HfZrRu2Sb2 in P-4m2 by r²SCAN → volume 20.8 Å³/atom
sulfur in Cmcm, at 6 GPa by rVV10 → volume 20.1 Å³/atom; vs experiment: S (Fddd) at ambient pressure: volume 26.15 Å³/atom (293 K, diffraction)
NbPd2Al in P4/mmm, at 2 GPa by HISS → volume 14.8 Å³/atom
Zr2O in P-3m1 by GGA-PBEsol → volume 15.7 Å³/atom
NiPtCu8 in P4/m by BEEF-vdW → volume 12.6 Å³/atom
hexagonal palladium monotelluride, -0.75% uniaxial strain along [0001] by r2SCAN+SOC → volume 21.7 Å³/atom; vs experiment: unstrained PdTe (P63/mmc): volume 21.17 Å³/atom (diffraction)
HfTiAl6 in P-6m2 by HSE06 → volume 16.4 Å³/atom
silver aluminum sulfide in R-3m by r2SCAN+D3(BJ)-ATM → volume 19.4 Å³/atom; vs experiment: AgAlS2 (P3m1): volume 18.14 Å³/atom (diffraction)
CaLaAl2Si2 in C2/m by GGA-PBEsol → volume 22.0 Å³/atom
orthorhombic vanadium pentoxide in Pmmn by GGA-PBEsol → volume 12.7 Å³/atom; vs experiment: volume 12.80 Å³/atom (292 K, diffraction)
NiCuAs in P4/nmm by HSE06 → volume 13.3 Å³/atom
tungsten, +1% uniaxial strain along [111] by EAM (force field) → volume 15.5 Å³/atom; vs experiment: unstrained W (Im-3m): volume 15.85 Å³/atom (298 K, diffraction)
V6IrGe in Pm-3 by GGA-PBEsol → volume 13.1 Å³/atom
MgLu2Ag in Fm-3m by HSE06 → volume 24.4 Å³/atom
InGa3PSb2As in Pmm2, -2% uniaxial strain along [001] by HSE06 → volume 26.3 Å³/atom
NbWRuC in P-6m2 by r²SCAN → volume 13.3 Å³/atom
NbGa3 in I4/mmm by MACE-MPA-0 (machine-learned potential) → volume 15.8 Å³/atom; vs experiment: volume 15.69 Å³/atom (diffraction)
C49 hafnium digermanide by HSE06 → volume 17.8 Å³/atom; vs experiment: volume 18.03 Å³/atom (diffraction)
SrCa2Sb2 in P-3m1 by r2SCAN+SOC → volume 36.5 Å³/atom
Pt5Au in P4/mmm, +1.2% biaxial strain in the (001) plane by r²SCAN → volume 15.7 Å³/atom
HfPtCuIn in F-43m by r²SCAN → volume 16.9 Å³/atom
Pd9AlIn2 in Immm by PET-MAD-S 1.6 (machine-learned potential) → volume 15.5 Å³/atom
Na2YScS4 in P-3m1 by PET-OMat-S (machine-learned potential) → volume 22.0 Å³/atom
Zr3VC4 in Cmmm by HSE06 → volume 11.8 Å³/atom
HfTi3Ir4 in Imm2 by GGA-PBEsol → volume 15.2 Å³/atom
Mg3Zr2 in R-3m, +1% biaxial strain in the (0001) plane by r²SCAN → volume 23.7 Å³/atom
InGaSTe in P-3m1, -1.5% biaxial strain in the (0001) plane by r2SCAN+D3(BJ) → volume 27.5 Å³/atom
Bi2O2S in Pnnm, at 4 GPa by GGA-PBEsol → volume 16.7 Å³/atom
Sr2AuO4 in I4/mmm by LDA → volume 14.3 Å³/atom
Au2InPd2Sb in P-4m2 by r²SCAN → volume 20.7 Å³/atom
Zn3CdO2SeS in P1 by SevenNet-0 (machine-learned potential) → volume 17.8 Å³/atom
manganese phosphide in Cmcm by GGA-PBEsol → volume 11.1 Å³/atom; vs experiment: MnP (Pnma): volume 12.34 Å³/atom (diffraction)